Computed values

[MACE-MPA-0 (machine-learned potential)] Fe2Ni3 (R-3m), neutral vacant Ni site (next to 12 Ni), 35-atom cell, Ni-rich growth conditions: formation energy = 1.7 eV
[DFT (PBEsol)] LiOsO3 (R-3c): lattice constant a = 5.112 Å, lattice constant c = 13.02 Å, density = 8.291 g/cm³, mean distance to the nearest neighbour = 1.911 Å, mean distance from Os to its 6 nearest neighbours = 1.945 Å; vs lab value: a = 5.07, c = 13.224 Å (centrosymmetric R-3c, 300 K, neutron diffraction)
[DFT (LDA)] CrMnTe2 (P-3m1), (11-20) face, 8.4 Å thick (remark: doubtful: it includes the strain energy of another functional's geometry): surface energy = 0.7 J/m2
[DFT (r2SCAN)] Ga3Al3AsP5 (Cm): density = 3.459 g/cm³, mean distance to the nearest neighbour = 2.372 Å, lattice constant a = 6.737 Å, lattice constant b = 11.66 Å, lattice constant c = 6.737 Å, β of the conventional cell = 109.5 °
[LAK] AlCNbTi (P-3m1): density of states within about 0.4 eV of the Fermi level = 0.306 states/eV per atom
[DFT (LDA)] ordered In0.5Al1.5O3 (R3): mean electron effective mass = 0.36 m_e
[DFT (PBE)] ε-Ti2N (P42/mnm) (remark: doubtful: it includes the strain energy of another functional's geometry): formation energy = -1.3 eV/atom; vs lab value: formation enthalpy = -397.4 kJ/mol, or -1.373 eV/atom (handbook value quoted as experimental)
[rigid-ion Morse (force field)] TiSiO4 (titanium orthosilicate) (Pmc21), (010) face, 15.3 Å thick: surface energy = 1.7 J/m2
[optB88-vdW] Mo2Se8TaW (P-6m2): density of states within about 0.4 eV of the Fermi level = 0.204 states/eV per atom
[DFT (PBE)] NiPdPt2 (Pmmm): density of states within about 0.2 eV of the Fermi level = 1.567 states/eV per atom, mean Fermi velocity = 2.708 10⁵ m/s, spin polarisation near the Fermi level = -36.63 %, largest spin moment on one atom = 0.811 μB
[PBE+D3(BJ)] HfS3SeSn (Cm), nanosheet, layer count 1 (remark: doubtful): ionization energy = 6.2 eV
[DFT (PBE)] ε-iron monosilicide, neutral vacant Si site, calculated in a cell of 32 atoms: mean outward shift of the defect site's first shell of neighbours = -0.035 Å, largest shift of a host atom = 0.092 Å
[rigid-ion Morse (force field)] MgGeO3 (magnesium metagermanate) (C2/m), (100) face, 18.5 Å thick: surface energy = 0.7 J/m2
[DFT (r2SCAN)] N3NbTa2 (P-62c), Ta-site vanadium (6-fold site), x_V = 25%: lattice constant a = 5.173 Å, lattice constant c = 5.750 Å, mean distance from the doped site to its 6 nearest neighbours = 2.127 Å, change in volume per atom = -2.892 %
[PBE+D3] chalcopyrite-type LiN2P: theoretical widest gap near the Fermi level = 3.811 eV, theoretical gap between filled and empty levels = 3.811 eV
[DFT (PBE)] Cd3HgSe8Zn4 (R3m), neutral vacant Zn site (site 2 of 2), 32-atom simulation cell, with respect to the elemental phases: formation energy = 3.1 eV